Calculated properties

At the HSE06@PBE level, Ca2BiNbO6 in I4/m (on the lattice of Sr2BiNbO6) shows a calculated smallest direct gap of 3.505 eV.
At the r²SCAN level, tetragonal SnHf₃O₈ in I-42m shows a calculated smallest direct gap of 4.264 eV.
According to HSE06, a sheet of Pb3GeSSe2Te has a calculated smallest direct gap of 1.607 eV.
In the lab, Mg0.5Zn0.5O (alloy, P63mc) shows a band gap of 4.5 eV (film). According to PBE+D3(BJ), rhombohedral ordered Mg₀.₅Zn₀.₅O in R3m has a calculated smallest direct gap of 1.635 eV.
At the HSEsol level, orthorhombic SnSi₂O₆ in C222 shows a calculated smallest direct gap of 5.066 eV.
As measured, CdSe (F-43m) has a band gap of 1.7 eV (zincblende, 300 K). At the PBEsol level, zinc blende cadmium(II) selenide in F-43m shows a calculated smallest direct gap of 0.444 eV.
Experimentally, GaAs (zincblende, F-43m) has a band gap of 1.43 eV. According to HSE06@PBE, wurtzite gallium monoarsenide in P6₃mc has a calculated smallest direct gap of 1.390 eV.
Experiment gives AlN (F-43m) a smallest direct gap of 5.93 eV (film, spectroscopic ellipsometry). According to GW (G0W0@LDA), hexagonal AlN (aluminium nitride) in P6₃/mmc has a calculated smallest direct gap of 7.003 eV.
According to LDA, Cd4Te3Se in P-43m has a calculated smallest direct gap of 0.431 eV.
In experiments on unstrained ZnS (4H, P63mc), the band gap is 3.85 eV. At the PBEsol level, 4H-zinc monosulfide (+3% equibiaxial strain in (0001)) shows a calculated smallest direct gap of 1.761 eV.
According to r²SCAN, rhombohedral LiHSbNbO₆ in R3 has a calculated smallest direct gap of 3.633 eV.
According to PBE, monoclinic Al₃GaIn₂N₆ in Cm has a calculated smallest direct gap of 1.532 eV.
In the lab, LaAlO3 (R-3c) at ambient pressure shows a band gap of 5.6 eV (single crystal, optical measurement). At the HSE06@PBE level, cubic lanthanum aluminium oxide (under an applied pressure of 2 GPa) shows a calculated smallest direct gap of 5.356 eV.
At the GW (G0W0@LDA) level, trigonal HfSSe in P3m1 (+0.5% equibiaxial strain in (0001)) shows a calculated smallest direct gap of 2.345 eV.
At the HSE06 level, rhombohedral Cu₃AgOS in R3m shows a calculated smallest direct gap of 2.173 eV.
According to PBE, rhombohedral ZnIn₂O₄ in R3m (lattice fixed to that of Sc₂ZnO₄) has a calculated smallest direct gap of 0.492 eV.
At the r²SCAN level, trigonal ordered Na₁.₅Li₁.₅Sb in P3m1 shows a calculated smallest direct gap of 1.497 eV.
At the PBE0 level, InBNP in P3m1 (at 4 GPa) shows a calculated smallest direct gap of 1.470 eV.
According to LAK, CsSrF3 in R-3c has a calculated smallest direct gap of 7.058 eV.
At the LDA level, cubic NaH (sodium hydride) in Fm-3m shows a calculated smallest direct gap of 4.514 eV.
At the HSE06@PBE level, rhombohedral NbLiS₃ in R-3 ([1-100] axis strained uniaxially by +0.75%) shows a calculated smallest direct gap of 2.097 eV.
According to HSE06, tetragonal ordered Ba₀.₅Sr₀.₅Ti₀.₅Hf₀.₅O₃ in I-4 (-1% equibiaxial strain in (110)) has a calculated smallest direct gap of 4.145 eV.
At the B3LYP level, rhombohedral ordered Sc₀.₅In₀.₅N in R-3m shows a calculated smallest direct gap of 4.149 eV.
At the PBE0 level, trigonal ordered Ge₀.₆₂₅Si₀.₃₇₅ in P3m1 (under an applied pressure of 2 GPa) shows a calculated smallest direct gap of 1.682 eV.